First-principles data

Ba2InTe4 [P2_1/m]
functional: optPBE-vdW
density of states N(E) averaged over approximately E_F ± 0.4 eV: 0.087 states/eV per atom

Hf2Mn4Al3 [P-3m1], ferromagnetic configuration
functional: WC
density of states N(E) averaged over approximately E_F ± 0.4 eV: 0.745 states/eV per atom
near-E_F spin polarization: -57.42 %
largest atomic spin magnetic moment: 1.396 μB

ordered CdSiP0.5As1.5 [Cm], P1 ordered phase, 50% dissimilar pairs
functional: HSE06
density of states N(E) averaged over approximately E_F ± 0.4 eV: 0.067 states/eV per atom

ordered Mg0.5Cd0.5B2 [Cm]
functional: r2SCAN-L
density of states N(E) averaged over approximately E_F ± 0.4 eV: 0.215 states/eV per atom

Cu3Au-type PtNi3, NSP calculation
functional: LDA
density of states N(E) averaged over approximately E_F ± 0.4 eV: 2.036 states/eV per atom

In6AlN5Sb2 [R3m]
functional: r²SCAN
density of states N(E) averaged over approximately E_F ± 0.4 eV: 0.167 states/eV per atom

ordered Sr0.5Ca0.5IrO3 [C2/m]
functional: PBEsol
density of states N(E) averaged over approximately E_F ± 0.4 eV: 0.487 states/eV per atom
near-E_F spin polarization: -2.39 %
largest atomic spin magnetic moment: 0.282 μB

NbW3S3Se5 [P3m1], at 1 GPa
functional: GFN1-xTB (tight binding)
density of states N(E) averaged over approximately E_F ± 0.4 eV: 0.350 states/eV per atom

HfNb3O8 [R-3m], (0001) biaxial strain, ε = -2%
functional: HSE06
density of states N(E) averaged over approximately E_F ± 0.4 eV: 0.719 states/eV per atom

Y6Cu6InGe2 [C2/m], under 15 GPa pressure
functional: r²SCAN
density of states N(E) averaged over approximately E_F ± 0.4 eV: 0.550 states/eV per atom

TaNbCo4 [P-6m2]
functional: r²SCAN
density of states N(E) averaged over approximately E_F ± 0.4 eV: 1.179 states/eV per atom
near-E_F spin polarization: -16.88 %
largest atomic spin magnetic moment: 1.758 μB
ΔE relative to the P63mc configuration: 0.089 meV per atom

Rh21B6Sn2 [Fm-3m]
functional: r²SCAN
density of states N(E) averaged over approximately E_F ± 0.4 eV: 0.868 states/eV per atom

AlB2-type chromium diboride [P6/mmm], -0.5% axial strain in the [0001] direction
functional: rVV10
density of states N(E) averaged over approximately E_F ± 0.4 eV: 0.700 states/eV per atom
largest atomic spin magnetic moment: 1.344 μB
energy relative to the unstrained structure: 0.186 meV per atom
uniaxial stress σ (positive in tension): -1.620 GPa
measured: unstrained CrB2 (hexagonal C32 (AlB2-type), P6/mmm): ordered moment = 0.5 μB (single crystal, for Cr, neutron scattering)

MoMnAs [P42/mmc]
functional: PBEsol
density of states N(E) averaged over approximately E_F ± 0.4 eV: 0.514 states/eV per atom
ΔE relative to the F-43m configuration: 189.7 meV per atom

WNbSeTe3 [P3m1], shear strain of +0.75% between the [1-100] and [11-20] directions
functional: rev-vdW-DF2
density of states N(E) averaged over approximately E_F ± 0.4 eV: 0.513 states/eV per atom
energy relative to the unstrained structure: 0.084 meV per atom
τ: 0.183 GPa

Y6AgIn5 [Cmmm]
functional: WC
density of states N(E) averaged over approximately E_F ± 0.4 eV: 0.664 states/eV per atom